Fe15MoO24 [P3m1]
functional: r2SCAN+U
calculated min. direct gap: 1.16 eV

PaSb2 [P4/nmm]
functional: r2SCAN+rVV10
theoretical density: 9.72 g/cm^3
signed distance to the hull of all other phases (positive above): -126 meV atom⁻¹
E_coh: 4.78 eV/atom
DOS at the Fermi level: 0.76 per eV per atom

K2MnO2 [I4/mmm]
functional: r2SCAN+U
average volume per atom: 20 Å³ per atom

NaBeSb [P63/mmc]
functional: r2SCAN+rVV10
average volume per atom: 23 Å³ per atom
experiment: volume = 23.10 Å³/atom (diffraction)

Ba4Mn3N6 [Pbcn]
functional: r²SCAN
maximum local magnetic moment: 3.14 μ_B
magnetic polarization J: 0.00 T

Cs2TeS3 [Pnma]
functional: r2SCANh
magnetization M: 0.0 Bohr magnetons per atom

CeSn3 [Pm-3m]
functional: r²SCAN
theoretical density: 7.75 g/cm^3
E_coh: 3.97 eV/atom
DOS at the Fermi level: 0.762 per eV per atom

RbLa2Ti2NbO10 [P4mm]
functional: r²SCAN
E_form: -3.3 eV/atom

Tb3ScS6 [R3], compare: structure
functional: GGA-PBE
remark: 4f levels left out
equilibrium volume V_0 (GGA-PBE): 24.69 Å³ per atom
PBE formation energy: -2.019 eV/atom

Cu2HgI4 [I-4]
functional: r²SCAN
average volume per atom: 34 Å³ per atom
experiment: Cu2HgI4 (I-42m): volume = 32.45 Å³/atom (diffraction)

LiMoO2 [P-1]
functional: HSE
calculated min. direct gap: 1.97 eV
theoretical density: 6.15 g/cm^3

Ta2W4GeB [Pmmm]
functional: r²SCAN
modulus of elasticity in shear: 133 GPa
modulus of elasticity in tension: 342 GPa

Zr3Ti2Sn3C [P6_3/mcm]
functional: r²SCAN
theoretical density: 7.25 g/cm^3
signed distance to the hull of all other phases (positive above): -21 meV atom⁻¹
E_coh: 5.61 eV/atom
DOS at the Fermi level: 0.64 per eV per atom

BaCeO3 [Cmcm]
functional: r²SCAN
theoretical density: 6.32 g/cm^3
signed distance to the hull of all other phases (positive above): 87 meV atom⁻¹
E_coh: 6.25 eV/atom
experiment: BaCeO3 (tetragonal perovskite): density = 6.363 g/cm³ (theoretical density)

ScMnH4 [P4/mmm]
functional: r²SCAN
E_form: -0.4 eV/atom

BeCO3 [P4122]
functional: the Bethe-Salpeter equation (on r2SCAN's bands)
BSE binding energy of the lowest singlet exciton: 3.629 eV
first bright exciton energy above S_1: 1780 meV
total oscillator strength density of the lowest-lying bright exciton: 8.13 per nm³
oscillator strength of the first bright exciton along its strongest polarization direction: 24.4 per nm³
exciton singlet–triplet splitting: 442.8 meV

TlNbO3 [Fd-3m]
functional: r²SCAN
E_form: -2.3 eV/atom

LaAcF6 [Pmma]
functional: r2SCAN+rVV10
calculated min. direct gap: 6.60 eV

Eu2SiSe4 [P2_1]
functional: r2SCAN+rVV10
magnetization M: 2.0 Bohr magnetons per atom

EuH2P2O5 [Amm2]
functional: r2SCAN+rVV10
average volume per atom: 13 Å³ per atom

wurtzite-stannite Cu2CdGeS4 [Pmn2_1]
functional: r²SCAN
calculated VBM–CBM gap: 0.8 eV
experiment: band gap = 2.05 eV (orthorhombic)

AgHgMnI5 [P2_1]
functional: r2SCAN+rVV10
theoretical density: 5.84 g/cm^3
signed distance to the hull of all other phases (positive above): 74 meV atom⁻¹
E_coh: 2.25 eV/atom

TlMnTe2 [C2/m]
functional: r²SCAN
maximum local magnetic moment: 4.16 μ_B
magnetic polarization J: 0.00 T
FM stabilisation energy against the most favourable competing order: -171 meV per magnetic atom

SrZnSbH [P6_3mc]
functional: HSE
signed distance to the hull of all other phases (positive above): 19 meV atom⁻¹